Simulation summary

* AlZnAg2Te4 (Fmm2, orthorhombic): HSE06 calculated band gap Eg 0.00 eV
* Cs2AgBiCl6 double perovskite (Fm-3m): GLLB-SC calculated band gap Eg 3.14 eV; vs expt.: band gap = 2.77 eV (elpasolite (double perovskite), powder, indirect)
* perovskite TaKO3, sheared by +0.75% between the [110] and [001] axes: DD-RSH-CAM calculated band gap Eg 4.25 eV; vs expt.: TaKO3 (Pm-3m): band gap = 3.6 eV (n-type)
* AgBr4 (C2/m, monoclinic): HSE06+D3(BJ) calculated band gap Eg 0.00 eV
* Sc2S2Te (Immm, orthorhombic): DD-RSH-CAM calculated band gap Eg 1.77 eV
* AuCoO2 (P63/mmc): HSE06 calculated band gap Eg 1.44 eV
* ZnSe (P63/mmc, hexagonal): r2SCAN calculated band gap Eg 0.85 eV; vs expt.: ZnSe (cubic, F-43m): band gap = 2.8 eV
* Zn8S5Se2Te (P3m1): PBE0 calculated band gap Eg 1.86 eV
* Sc4N2Te3 (Pnma, orthorhombic), -1.5% uniaxial strain parallel to [100]: LDA calculated band gap Eg 0.90 eV
* Ni2Pt2Fe3Mn3 (P4mm, tetragonal), at 3 GPa: HSE03 calculated band gap Eg 0.00 eV
* Pt5Se9Te (Cm): GAM calculated band gap Eg 0.00 eV
* rhombohedral BiFeO3 (R3c), +1.8% shear strain between [1-100] and [11-20]: PBEsol calculated band gap Eg 0.85 eV
* C8H8BrNO2 (P21, monoclinic): DD-RSH-CAM calculated band gap Eg 5.11 eV
* GdCoSn2 (Cmmm), on the lattice of GdCoGa2: PBEsol calculated band gap Eg 0.00 eV
* In4TeSeS2 (P1), Cm order with 60% unlike pairs: HSE06+D3 calculated band gap Eg 1.38 eV
* naphthalene (C10H8), at 1.5 GPa: LDA calculated band gap Eg 2.88 eV; vs expt.: C10H8 (P21/c) at ambient pressure: band gap = 5.0 eV (lower end of the quoted range of measured gaps)